r²SCAN predicts that CsRbNaAlH6 (F-43m) (+1% biaxial strain in the (001) plane, other dimensions held) has a strain energy Es of 0.556 meV per atom and an average in-plane stress (tensile positive) of 0.578 GPa.

PBEsol predicts that Zr4CN3 (Pm-3m) has an electronic DOS in a window of about ±0.2 eV centered on the Fermi energy of 0.287 states/eV per atom.

HSE06 predicts that orthorhombic SrSc2O4 (strontium scandate) (Ama2) (ε_biax = +1% in the (010) plane) has a calculated Eg^dir of 5.025 eV.

MS2 predicts that orthorhombic Al2NP (Pmn21) (remark: doubtful) has a harmonic average of the effective mass of holes over crystal directions of 0.418 m_e.

DD-RSH-CAM gives tetragonal Rb2CaCl2I2 (I4/mmm) (ε_biax = -1% in the (001) plane) a calculated Eg^dir of 6.856 eV.

HSE06 gives B2PSb (P-4m2) a calculated electronic band gap of 1.21 eV.

LDA predicts that monoclinic SrH4O2Cl2 (C2/m) has a mean atomic volume of 15.2 Å^3/atom. In the lab, SrH4O2Cl2 (C2/c) shows a volume of 13.23 Å³/atom (2 K, diffraction).

HSE06 gives trigonal LaScCN2O2 (P3m1) a crystallographic density Dx of 4.291 g cm⁻³, an average nearest-neighbor distance ⟨dNN⟩ of 1.757 angstrom, a lattice parameter a of 3.750 angstrom, a unit-cell edge length c of 8.132 angstrom and an average Sc-site bond length (4 nearest neighbors) of 2.170 angstrom.

MACE-MPA-0 (machine-learned potential) predicts that Na2Ag3Br5 (C2/m) has a lowest zone-center optical phonon frequency (negative if imaginary) of 32.20 cm^-1.

r²SCAN predicts that Mg3AgCu2 (P-3m1) has a phonon contribution to the basal-plane electrical resistivity at 300 K of 4.165 μΩ·cm, a ρc (phonon-limited, 300 K) of 4.311 μΩ·cm, a λe-ph of 0.261 and an electron mean free path λ (300 K) of 21.88 nm.

HSE06 gives K2CdPbO4 (P2/m) (remark: without LO-TO splitting) a maximum zone-center phonon frequency (no LO-TO splitting) of 498 cm^-1.

MACE-MPA-0 (machine-learned potential) predicts that tetragonal LaIrGa3 (I4mm) has a C44 of 32.81 GPa, a VRH Poisson's ratio of 0.342, a polycrystalline P-wave velocity of 3.540 km/s, a vt (polycrystal) of 1.735 km/s and a Debye temperature ΘD from the average sound velocity of 212.2 K.

optB88-vdW gives Li2LaAlO4 (I-42m) a Debye temperature ΘD from the average sound velocity of 513.7 K.

PBEsol gives Ag2CdSiSe4 (I-42m) (-0.5% uniaxial strain along [001]) a lowest zone-center optical phonon frequency (negative if imaginary) of 25.75 cm^-1.

HSE06 predicts that Mn5Fe3N2 (I4/mmm) has a mean atomic volume of 12.6 Å^3/atom.

MACE-MPA-0 (machine-learned potential) gives tetragonal Sc3Rh2Ag (P4/mmm) a lowest zone-center optical phonon frequency (negative if imaginary) of 71.96 cm^-1.

PET-OMat-S (machine-learned potential) gives rhombohedral ordered In0.5Al0.5P0.25Sb0.75 (R3m) (ε_biax = -3% in the (0001) plane, all other strains zero) (remark: without LO-TO splitting) a maximum zone-center phonon frequency (no LO-TO splitting) of 419 cm^-1.

PBEsol gives orthorhombic Ca2MgPAs (Cmc21) a lowest zone-center optical phonon frequency (negative if imaginary) of 95.27 cm^-1, a ⟨ε∞⟩ of 8.764, an average lattice thermal conductivity at 300 K of 3.131 W/m·K, a Tr(κL)/3 at 300 K with zero isotopic mass variance of 3.159 W/m·K and an orientationally averaged refractive index in the long-wavelength limit of 2.961.

PET-OMat-S (machine-learned potential) predicts that orthorhombic Fe6InPb5 (Imm2) has a bulk modulus B of 64 GPa.

PBE0+SOC gives Mg2PbSeS2 (C2/m) a mean atomic volume of 21.3 Å^3/atom.

PBEsol gives La3Y3Li3Mg2Al (Imm2) an electronic DOS in a window of about ±0.4 eV centered on the Fermi energy of 1.143 states/eV per atom, a G_VRH of 20.09 GPa, an isotropic Young's modulus in the Voigt–Reuss–Hill (VRH) scheme of 51.06 GPa, a VRH Poisson's ratio of 0.271, a polycrystalline P-wave velocity of 3.989 km/s and a vt (polycrystal) of 2.237 km/s.

PBEsol predicts that NbAu2 (Cmcm) has a calculated electronic band gap of 0.00 eV.

optB88-vdW gives orthorhombic Sr2Mg4Pt2SnPb (Amm2) a mean atomic volume of 25.5 Å^3/atom.

SOGGA11 gives cubic NiGaP (F-43m) an electronic DOS in a window of about ±0.2 eV centered on the Fermi energy of 0.344 states/eV per atom, a mean carrier speed at the Fermi energy of 5.688 10⁵ m/s, a G_VRH of 18.09 GPa, an isotropic Young's modulus in the Voigt–Reuss–Hill (VRH) scheme of 51.43 GPa, a C11 of 124.4 GPa and a C12 of 101.9 GPa.